Calculated properties

Crystal & Symmetry & experiment & Theory & Result \\
\hline
trigonal ZrRh$_2$P$_2$ & P$\bar{3}$m1, no. 164 & - & PBEsol & mean linear thermal expansion at 300 K in the full quasi-harmonic approximation by PBEsol 8.2 10⁻⁶/K; share of the other modes' expansion at 300 K that stiffening modes cancel, by PBEsol 0.0 %; absolute value of the mean linear thermal expansion at 300 K by PBEsol 7.8 10⁻⁶/K \\
trigonal NaLi$_2$Br$_3$ & P$\bar{3}$m1, no. 164 & - & PBEsol, fully quasi-harmonic & mean linear thermal expansion at 300 K in the full quasi-harmonic approximation by PBEsol 77.4 10⁻⁶/K \\
ErAg2In & Fm-3m & - & PBEsol & mean linear thermal expansion at 300 K in the full quasi-harmonic approximation by PBEsol 18.4 10⁻⁶/K; share of the other modes' expansion at 300 K that stiffening modes cancel, by PBEsol 0.0 % \\
monoclinic NbP$_4$ & C2/c, no. 15 & - & PBEsol & mean linear thermal expansion at 300 K in the full quasi-harmonic approximation by PBEsol 5.3 10⁻⁶/K; share of the other modes' expansion at 300 K that stiffening modes cancel, by PBEsol 3 % \\
rhombohedral Ti$_2$CN & R$\bar{3}$m, no. 166 & TiC0.5N0.5 (alloy, Fm-3m): linear thermal expansion coefficient = 8.8 10⁻⁶/K (298 to 1273 K, high-temperature powder XRD) & PBEsol, fully quasi-harmonic & mean linear thermal expansion at 300 K in the full quasi-harmonic approximation by PBEsol 6.6 10⁻⁶/K \\
ScZr & Fd-3m & - & PBEsol, fully quasi-harmonic & mean linear thermal expansion at 300 K in the full quasi-harmonic approximation by PBEsol 9.7 10⁻⁶/K \\
SrEuTi2O5 & P4/mmm & - & PBEsol, fully quasi-harmonic & mean linear thermal expansion at 300 K in the full quasi-harmonic approximation by PBEsol 12.2 10⁻⁶/K \\
ScRu2Al & Fm-3m & - & PBEsol, fully quasi-harmonic & mean linear thermal expansion at 300 K in the full quasi-harmonic approximation by PBEsol 9.7 10⁻⁶/K \\
cubic InCu$_4$Dy & No. 216 & - & PBEsol & mean linear thermal expansion at 300 K in the full quasi-harmonic approximation by PBEsol 15.8 10⁻⁶/K; share of the other modes' expansion at 300 K that stiffening modes cancel, by PBEsol 0.0 %; mismatch with 21 × 10⁻⁶/K of the mean linear thermal expansion at 300 K by PBEsol 6.5 10⁻⁶/K \\
tetragonal Tl$_3$Hg$_4$Pd$_2$Pr & No. 139 & - & PBEsol & mean linear thermal expansion at 300 K in the full quasi-harmonic approximation by PBEsol 21.4 10⁻⁶/K; share of the positive part of the expansion at 300 K that modes with a negative Grüneisen parameter cancel, by PBEsol 1 % \\
cubic LaRh & Pm$\bar{3}$m, no. 221 & - & PBEsol & mean linear thermal expansion at 300 K in the full quasi-harmonic approximation by PBEsol 12.7 10⁻⁶/K; share of the other modes' expansion at 300 K that stiffening modes cancel, by PBEsol 25 % \\
TbMg & Pm-3m & - & PBEsol & mean linear thermal expansion at 300 K in the full quasi-harmonic approximation by PBEsol 15.8 10⁻⁶/K; adiabatic warming under pressure at 300 K by PBEsol 8.7 K/GPa \\
NbW3 & Fm-3m & - & PBEsol, fully quasi-harmonic & mean linear thermal expansion at 300 K in the full quasi-harmonic approximation by PBEsol 4.7 10⁻⁶/K \\
tetragonal SrErMg$_2$ & P4/mmm, no. 123 & - & PBEsol & mean linear thermal expansion at 300 K in the full quasi-harmonic approximation by PBEsol 19.1 10⁻⁶/K; share of the other modes' expansion at 300 K that stiffening modes cancel, by PBEsol 0.0 %; adiabatic warming under pressure at 300 K by PBEsol 11.7 K/GPa \\
orthorhombic LuNiCd$_7$ & Cmcm, no. 63 & - & PBEsol & mean linear thermal expansion at 300 K in the full quasi-harmonic approximation by PBEsol 27.4 10⁻⁶/K; share of the other modes' expansion at 300 K that stiffening modes cancel, by PBEsol 0.0 %; mismatch with 21 × 10⁻⁶/K of the mean linear thermal expansion at 300 K by PBEsol 0.8 10⁻⁶/K \\
rocksalt scandium phosphide & Fm$\bar{3}$m, no. 225 & - & PBEsol, fully quasi-harmonic & mean linear thermal expansion at 300 K in the full quasi-harmonic approximation by PBEsol 9.6 10⁻⁶/K \\
NaTmPb2 & P4/mmm & - & PBEsol, fully quasi-harmonic & mean linear thermal expansion at 300 K in the full quasi-harmonic approximation by PBEsol 29.0 10⁻⁶/K \\
orthorhombic ScTcB$_2$ & Pnma, no. 62 & - & PBEsol & mean linear thermal expansion at 300 K in the full quasi-harmonic approximation by PBEsol 5.9 10⁻⁶/K \\
hexagonal Zr$_3$Nb$_2$Si$_3$N & P6$_3$/mcm, no. 193 & - & PBEsol & mean linear thermal expansion at 300 K in the full quasi-harmonic approximation by PBEsol 6.6 10⁻⁶/K; share of the other modes' expansion at 300 K that stiffening modes cancel, by PBEsol 0.0 % \\
tetragonal YAu$_2$Si$_2$ & I4/mmm, no. 139 & - & PBEsol, fully quasi-harmonic & mean linear thermal expansion at 300 K in the full quasi-harmonic approximation by PBEsol 14.4 10⁻⁶/K \\
CaScTcH6 & F-43m & - & PBEsol, fully quasi-harmonic & mean linear thermal expansion at 300 K in the full quasi-harmonic approximation by PBEsol 30.4 10⁻⁶/K \\
cubic LiHo$_2$Al & Fm$\bar{3}$m, no. 225 & - & PBEsol, fully quasi-harmonic & mean linear thermal expansion at 300 K in the full quasi-harmonic approximation by PBEsol 11.5 10⁻⁶/K \\
Ti3Mo2Si3B & P63/mcm & - & PBEsol & mean linear thermal expansion at 300 K in the full quasi-harmonic approximation by PBEsol 6.8 10⁻⁶/K; share of the other modes' expansion at 300 K that stiffening modes cancel, by PBEsol 0.0 % \\
GaGe3Si6 & I-4m2 & - & PBEsol, fully quasi-harmonic & mean linear thermal expansion at 300 K in the full quasi-harmonic approximation by PBEsol 3.2 10⁻⁶/K \\